How well do first-principles methods describe C6H10EuN3O11P2 (C2/c)?

Volume. Calculations give 10.44 Å³/atom with r²SCAN+rVV10. Measurements give 10.61 Å³/atom (103 K, diffraction).